Calculated properties

With DFT (LDA), we obtain for the vanadium selenide VSe2 in P-3m1 (remark: not the ground state) a net magnetic moment μ of 0.00 μB/atom. With optB86b-vdW, we obtain for MnFePtCo in P4mm a net magnetic moment μ of 2.11 μB/atom. Calculations on the (11-20) facet of Co-Ni compound CoNi in P-6m2 (8.6 Å thick) with DFT-r2SCAN yield a net magnetic moment μ of 1.30 μB/atom. Calculations on the tin lead chromium oxide SnPbCr2O8 in Immm with DFT (LDA) yield a net magnetic moment μ of 0.33 μB/atom. Calculations on diaboleite (H4Pb2CuO4Cl2) with PBE+U yield a net magnetic moment μ of 0.08 μB/atom. Calculations on the (0 1 0) facet of titanium vanadium oxide TiVO4 in Pmn2_1 (7.4 Å thick) with DFT-r2SCAN yield a net magnetic moment μ of 0.17 μB/atom. Calculations on a (11-20)-oriented film of Pt-Ni-Al compound PtNiAl3 (roughly 8 Å in thickness, outermost Al sites occupied by Co) with DFT-r2SCAN yield a net magnetic moment μ of 0.66 μB/atom. Calculations on the (10-10) facet of chromium iron telluride CrFeTe2 in P-3m1 (3.5 Å thick) with DFT-PBE yield a net magnetic moment μ of 1.49 μB/atom. With DFT-PBEsol, we obtain for the hafnium titanium vanadium oxide Hf2TiVO8 in C222 a net magnetic moment μ of 0.08 μB/atom. Calculations on the iron cobalt boride FeCoB in Fmmm with PW91 yield a net magnetic moment μ of 0.90 μB/atom. With r2SCAN+rVV10, we obtain for the magnesium manganese germanide MgMn6Ge6 in P6/mmm a net magnetic moment μ of 1.07 μB/atom. Experimentally, it has a saturation moment per atom of 0.9385 μB (polycrystal, in a saturating field, 5 K, magnetisation at 9 T). Calculations on VCo3N in Pm-3m with DFT (LDA) yield a net magnetic moment μ of 0.79 μB/atom. With DFT-PBE, we obtain for a (110)-oriented film of Co-Fe compound CoFe (roughly 8 Å in thickness, outermost Fe sites occupied by Ti) a net magnetic moment μ of 1.08 μB/atom. With DFT-PBEsol, we obtain for the Fe-Co compound FeCo2 in Cmcm a net magnetic moment μ of 1.84 μB/atom. Calculations on the dhcp Co (0001) surface in P6_3/mmc (6.0 Å thick) with DFT-PBEsol yield a net magnetic moment μ of 1.67 μB/atom. Calculations on an atomically thin sheet of cobalt nickel bromide CoNiBr4 in C2/m (1-layer) with rev-vdW-DF2 yield a net magnetic moment μ of 0.81 μB/atom.